First-principles data

| crystal | symmetry | system | functional | remark | result | experiment |
|---|---|---|---|---|---|---|
| HfBaSb₂O₈ | C2/m | - | HSE06 | - | electron effective mass 0.48 m_e | - |
| AlCo₂Ti | Fm-3m | cell parameters taken from TiPt₂Al | PBEsol | - | net magnetic moment μ 0.25 μB/atom | unstrained AlCo2Ti (L2_1, Fm-3m): saturation moment per atom 0.177 μB |
| CdSiBr6 | R-3 | - | AM05 | - | electron effective mass 0.33 m_e | - |
| PtVS₂Se₂ | Pm | - | OFR2 | doubtful: it includes the strain energy of another functional's geometry | ΔEf -0.61 eV/atom | - |
| SnIn₂Pt₄Ca | R-3m | - | r2SCAN | doubtful: it relaxed to a cell whose proportions differ from the given one's by over 8% | lowest Γ-point phonon frequency excluding acoustic modes (imaginary reported as negative) 40.43 1/cm | - |
| Co3Cu3Sn2 | Pmmm | - | PET-OMat-S (machine-learned potential) | - | average volume per atom 13.5 Å³ per atom | - |
| Ni2SbAsO8 | Imm2 | - | r2SCAN | - | net magnetic moment μ 0.17 μB/atom | - |
| Ni₂CoSi₄ | R-3m | cell parameters taken from PtNi₂Si₄ | r2SCAN | - | bulk elastic modulus 126 GPa | - |
| Ca2CdO3 | P-3m1 | - | PBEsol | - | ΔEf -2.42 eV/atom | - |
| MoW₃Se₆Te₂ | Pmm2 | +6.75% [010]/[001] shear strain | r²SCAN+D3(BJ) | - | electron effective mass 0.59 m_e | - |
| Ag2SnS2Te | Cmc21 | +0.5% uniaxial strain along [100] | HSE06 | - | calculated smallest valence-to-conduction band gap at the same k-point 1.211 eV; strain energy per atom 0.074 meV atom⁻¹; uniaxial stress (tension positive) 0.209 GPa | - |
| CoMn₂N | P-6m2 | cell parameters taken from Mn₂IrN | HSE06 | - | calculated band gap 0.00 eV | - |
| Ni₇Pt | Cmmm | +2.4% (001) biaxial strain | r2SCAN | - | density of states N(E) averaged over approximately EF ± 0.2 eV 1.262 states/eV per atom; spin polarization ratio near the Fermi energy -78.93 %; maximum site-projected spin moment 0.788 μ_B | - |
| RuCaO₄ | I4₁/amd | -3% (001) biaxial strain | r2SCAN | doubtful | strain energy per atom 14.06 meV atom⁻¹ | - |
| Pb₂GaLa₆ | Amm2 | - | SevenNet-l3i5 (machine-learned potential) | doubtful: it relaxed to a cell whose proportions differ from the given one's by over 8% | polycrystalline shear modulus in the Voigt-Reuss-Hill approximation 8.57 GPa; Hill Young's modulus EH 23.97 GPa; νH 0.398; vL (polycrystal) 2.644 km/s; shear sound speed (polycrystalline) 1.089 km/s; ΘD (elastic) 113.7 K | - |
| CoLaGe | P4/nmm | -2.25% (001) biaxial strain | PBEsol | - | average volume per atom 19.5 Å³ per atom | unstrained CoLaGe (P4/nmm): volume 20.60 Å³/atom (diffraction) |
| Pb₅S₂Se₂Te | C2/m | - | HSE06 | doubtful: it includes the strain energy of another functional's geometry | ΔEf -0.55 eV/atom | - |
| In₂Ru₃B₂ | Cmmm | - | r²SCAN+SOC | - | density of states N(E) averaged over approximately EF ± 0.2 eV 0.532 states/eV per atom | - |
| RbMnBi | P4/nmm | - | PBEsol+DMFT | - | long-time d-shell moment in the paramagnet (maximum over sites) 4.749 μ_B; largest unscreened (instantaneous) d-shell local moment 4.777 μ_B | - |
| AlIn₆As₆P | R3m | -1% (0001) biaxial strain | HSE06 | - | relative change in the (0001) interplanar spacing 0.608 % | - |
| Rh₃Mn₂Ge | P6₃/mmc | - | PBEsol | not the ground state | density of states N(E) averaged over approximately EF ± 0.4 eV 0.700 states/eV per atom; spin polarization ratio near the Fermi energy 12.82 %; polycrystalline shear modulus in the Voigt-Reuss-Hill approximation 59.25 GPa; Hill Young's modulus EH 160.2 GPa; C11 277.4 GPa; C12 123.6 GPa | - |
| Al₃Ga₅Te₃Se₅ | P3m1 | under an applied pressure of 1 GPa | MVS | - | electron effective mass 0.58 m_e | - |
| GaInZnSe₃Te | P1 | P1 chemical order, 50% hetero-pairs | HSE06 | - | ΔEf -0.67 eV/atom | - |
| TaIr3 | Pmmn | - | r2SCAN | - | average volume per atom 15.0 Å³ per atom | TaIr3 (Pm-3m): volume 14.67 Å³/atom (diffraction) |
| CoIrSr₂Si₂ | P-4m2 | - | MS-PBEl | - | ΔEf -0.53 eV/atom | - |
| SnLi₃ | Fm-3m | - | PBEsol | - | density of states N(E) averaged over approximately EF ± 0.2 eV 0.321 states/eV per atom; average electron speed at the Fermi level 8.210 10⁵ m/s; polycrystalline shear modulus in the Voigt-Reuss-Hill approximation 21.18 GPa; Hill Young's modulus EH 51.65 GPa; C11 42.02 GPa; C12 25.03 GPa | - |
| Lu2Br5 | P21/m | -3% uniaxial strain along [010] | r²SCAN+SOC | - | calculated band gap 0.00 eV | - |
| Sn₂Pb₅Te₇ | Immm | - | LDA | doubtful: it includes the strain energy of another functional's geometry | ΔEf -0.35 eV/atom | - |
| Ta₃WS₈ | P-6m2 | - | rev-vdW-DF2 | - | density of states N(E) averaged over approximately EF ± 0.4 eV 0.494 states/eV per atom | - |
| FeB-type MnB | Pnma | - | PBEsol | - | net magnetic moment μ 0.88 μB/atom | saturation moment per atom 0.9153 μB (polycrystal, 96.2% dense, 5 K, SQUID magnetometry) |
| Zn₄BeMgS₆ | Cm | - | PET-MAD-S 1.6 (machine-learned potential) | without LO-TO splitting | ω_max(Γ) 525 1/cm | - |
| Ta₄P₅ | I4/m | - | r²SCAN+rVV10 | doubtful: it includes the strain energy of another functional's geometry | ΔEf -0.59 eV/atom | - |